Calculated properties

We ran GGA-PBEsol on Fe4RbCsAs4 (Cmmm) ((100) in-plane biaxial strain of -3.6%, no out-of-plane cell relaxation) and found that its theoretical band gap is 0.0 eV.
When CuLi2Sb (Fm-3m) is calculated with HSEsol, the theoretical band gap is 0.0 eV.
When Sn2W (P6222) is calculated with r²SCAN, the theoretical band gap is 0.2 eV.
When NbTaLi2O6 (R-3) ((0001)-plane biaxial strain: +1.6%) is calculated with GGA-PBEsol, the theoretical band gap is 2.8 eV.
We ran WC on Ga5AlN6 (P31m) and found that its theoretical band gap is 2.0 eV.
We ran GGA-PBEsol on α-divanadium pentoxide (Pmmn) ((001)-plane biaxial strain: -3.6%) and found that its theoretical band gap is 2.0 eV. Experimentally, unstrained V2O5 (Pmmn) has a band gap of 2.3 eV.
When MoTaTi2Si4 (Pmm2) ((001) in-plane biaxial strain of +1.5%, no out-of-plane cell relaxation) is calculated with WC, the theoretical band gap is 0.0 eV.
When NiO (R-3m) is calculated with GGA-PBE, the theoretical band gap is 0.9 eV. When NiO (R-3m) is measured, the band gap is 4.0 eV (powder, O K-edge x-ray emission and absorption).